First-principles data

Formula  Space group  Method  Cell volume per atom [Å3/atom]  experimental value
tin vanadium oxide SnV<sub>2</sub>O<sub>6</sub>  C2/m  r2SCAN  11.1  -
gold chromium selenide AuCr<sub>2</sub>Se<sub>4</sub>  Fd-3m  r2SCAN  21.4  -
Ba3Sc2WO9  P-3m1  r2SCAN  14.0  -
Y2Ag3ScS6  C2/m  r2SCAN  22.1  -
Ba2SrBN3  P4/mmm  r2SCAN  19.8  -
silver zinc aluminum oxide AgZn<sub>2</sub>AlO<sub>4</sub>  I-42m  r2SCAN  12.1  -
indium aluminum oxide In<sub>2</sub>Al<sub>4</sub>O<sub>9</sub>  P-3c1  r2SCAN  9.8  -
pyrochlore lutetium pyrogermanate  -  r2SCAN  10.7  Lu2Ge2O7 (P41212): volume 12.57 Å³/atom (diffraction)
gamma-Nb4N3  I4/mmm  r2SCAN  11.9  -
barium copper tungsten oxide Ba<sub>2</sub>CuWO<sub>6</sub>  I4/mmm  r2SCAN  13.5  Ba2CuWO6 (I4/m): volume 13.37 Å³/atom (diffraction)
magnesium zinc oxide Mg<sub>3</sub>ZnO<sub>4</sub>  Pmmm  r2SCAN  9.4  -
strontium pyroniobate  Cmcm  r2SCAN  14.0  Sr2Nb2O7 (Cmc21): volume 13.58 Å³/atom (diffraction)
niobium dioxide  P2<sub>1</sub>/c  r2SCAN  10.8  NbO2 (I41/a): volume 11.69 Å³/atom (diffraction)
barium chromium tin oxide Ba<sub>3</sub>CrSn<sub>2</sub>O<sub>9</sub>  C2/m  r2SCAN+U  13.4  -
EuPt<sub>2</sub> intermetallic  Fd-3m  r2SCAN  19.4  volume 18.59 Å³/atom (diffraction)
Ca2FeReO6  P21/c  r2SCAN+U  11.7  -